TaCa2O4 [Cmce, orthorhombic], same cell size and shape as Ca2RuO4 by DFT (LDA) → calculated Eg 0.00 eV
CdZnS2 [P3m1], +4.5% biaxial strain in the (0001) plane by GLLB-SC → calculated Eg 2.39 eV
Zn2SSe [R3m] by PBE+D3(BJ) → atomic volume 21.1 Å³/atom
ordered Zn0.5Cd0.5Te [P-4m2, tetragonal] by DFT (LDA) → min. optical phonon freq. at Γ (imag. as negative) 44.56 cm-1
HgAgAsTe3 [Cc, monoclinic] by DFT-r2SCAN → density 6.894 g/cm³, average nearest-neighbor distance 2.681 Å, lattice parameter a 7.552 Å, lattice parameter b 12.66 Å, c-axis lattice parameter 8.521 Å, conventional unit cell angle β 115.0 deg
AlGa2InP4 [Pm, monoclinic] by DFT-PBEsol (remark: doubtful) → me* 0.30 m_e
In2GaAlS6 [R3], R3 order with 100% unlike pairs by PW91 (remark: doubtful: it includes the strain energy of another functional's geometry) → energy relative to the R3 ordering with 75% unlike pairs 0.070 meV/atom
Cs2Pb2Cl3Br3 [P-4m2] by PBEsol+D3 → calculated minimum direct energy gap 1.554 eV [experiment: CsPbBr1.5Cl1.5 (alloy, Pnma): band gap = 2.72 eV]
Rb4PCl [P-6m2, hexagonal] by DFT-PBEsol → lattice parameter a 5.685 Å, c-axis lattice parameter 7.489 Å, density 3.235 g/cm³, average nearest-neighbor distance 3.334 Å, shortest P–neighbor distance in the first coordination shell 3.282 Å, longest P–X distance (X = first-shell neighbor) 3.744 Å
Hf3SnSe8 [P-3m1] by PBE+D3(BJ) → atomic volume 24.6 Å³/atom
Zr2CN [P4/mmm] by DFT-PBE → DOS near EF (about ±0.2 eV) 0.253 states/eV per atom, avg. Fermi velocity vF 8.037 10⁵ m/s
AlCuMo [Imma, orthorhombic], external pressure of 12 GPa by DFT-PBE → DOS near EF (about ±0.2 eV) 0.720 states/eV per atom
Sn2Zn4SiGeN8 [P1, triclinic], -3% (001) biaxial strain by PW91 → me* 0.17 m_e
InGa2AsSb2 [Cm] by DFT-PBEsol → shortest Sb–neighbor distance in the first coordination shell 2.613 Å, longest Sb–X distance (X = first-shell neighbor) 2.811 Å
SnZrPb2O6 [Fm-3m, cubic] by MACE-MPA-0 (machine-learned potential) (remark: without LO-TO splitting) → ω_max(Γ) 757 cm-1
AuNiPdSn [P3m1], -3% biaxial strain in the (11-20) plane, other dimensions held by DFT-PBE → DOS near EF (about ±0.2 eV) 0.467 states/eV per atom, strain energy 27.13 meV/atom, mean in-plane stress (negative in compression) -8.393 GPa
CaCuP [P-62m, hexagonal] by PBEsol+D3(BJ) → calculated Eg 0.00 eV [experiment: CaCuP (hexagonal, planar Cu-P sheets, P63/mmc): optical gap = 2.5 eV (film, optical transmission and reflection)]
MoO3, sheet by HSE06@PBE → valence band maximum below the vacuum level 9.58 eV
sederholmite (NiSe), +2% (11-20) biaxial strain by DFT-PBEsol → DOS near EF (about ±0.2 eV) 0.593 states/eV per atom
Te2MoO9 [Cmmm, orthorhombic] by DFT-PBE → atomic volume 15.0 Å³/atom
ordered Hf0.5Zr0.5N [P-3m1, trigonal] by DFT-r2SCAN → DOS near EF (about ±0.2 eV) 0.325 states/eV per atom, avg. Fermi velocity vF 4.214 10⁵ m/s
AsF5 [I4/m, tetragonal] by PBE+D3(BJ) (remark: without LO-TO splitting) → ω_max(Γ) 733 cm-1
Ba2NF [P-3m1, trigonal], +1.5% (0001) biaxial strain by PW91 → hole eff. mass (directional harmonic avg.) 2.554 m_e
Sn2CdO3 [C2/m, monoclinic], uniaxial strain ε = +2.4% along [010] by DFT-r2SCAN → hole eff. mass (directional harmonic avg.) 1.257 m_e, strain energy 4.714 meV/atom, uniaxial stress (tension positive) 3.521 GPa